M'-dysprosium tantalate was studied in PBE, where its mean atomic volume equals 13 A^3/atom. In experiments on it, the volume is 12.36 Å³/atom (diffraction).
BaCoF4 in Cmc21 (biaxial ε_∥ = +1%, (001) plane) was studied in PBEsol, where its highest spin moment of any atom equals 2.678 μB, its strain-induced change in total energy equals 0.528 meV/atom and its mean in-plane stress σ_∥ (positive = tensile) equals 0.804 GPa. In the lab, unstrained BaCoF4 (Cmc21) shows an ordered moment of 3.4 μB (for Co, 4.7 K).
Zn2SeTe in P3m1 (biaxial ε_∥ = +1.5%, (11-20) plane) was studied in LDA, where its strain-induced change in total energy equals 3.899 meV/atom and its mean in-plane stress σ_∥ (positive = tensile) equals 1.681 GPa.
Within SevenNet-0 (machine-learned potential), MgHfTiO5 in Amm2 (-1.2% strain applied along the [001] axis) is found to have a strain-induced change in total energy of 1.033 meV/atom and a uniaxial stress (tension positive) of -2.177 GPa.
Within PBE0, Mg2Cd2Se3Te in P3m1 (biaxial ε_∥ = +2.4%, (0001) plane) is found to have a computed band gap E_g of 2.5 eV.
Within PBEsol, Ba2NbSnO6 in P4/mmm (-2.25% biaxial strain in the (001) plane, other dimensions held) is found to have an average DOS within approximately ±0.2 eV of the Fermi level of 0.309 states/eV per atom, a strain-induced change in total energy of 12.44 meV/atom and a mean in-plane stress σ_∥ (positive = tensile) of -6.422 GPa.
A free-standing 2D crystal of germanium monosulfide (under an in-plane biaxial strain of -3%) was studied in LDA (VWN), where its computed band gap E_g equals 1.1 eV.
Within LDA, Sn3S5Se in P3m1 (at 0.5 GPa) is found to have a conduction-band effective mass of 0.30 m0.
Within r2SCAN, Na2CoMnF7 in Imma is found to have a net magnetization of 0.6 μB per atom.
Within PBE, HfZr2NbO8 in P-4m2 (biaxial ε_∥ = -0.75%, (001) plane) (remark: doubtful: the average over energy may be far from the value at the Fermi level itself, and can even change the other way) is found to have an average DOS within approximately ±0.4 eV of the Fermi level of 0.259 states/eV per atom.
HfZrMo2C4 in C2/m was studied in PBEsol, where its average DOS within approximately ±0.2 eV of the Fermi level equals 0.327 states/eV per atom.
Within PBEsol, GaAl2P3 in P3m1 is found to have an a of 3.861 Å, a cell length c of 9.455 Å, a density of 2.946 g/cm^3 and an average nearest-neighbor distance of 2.363 Å.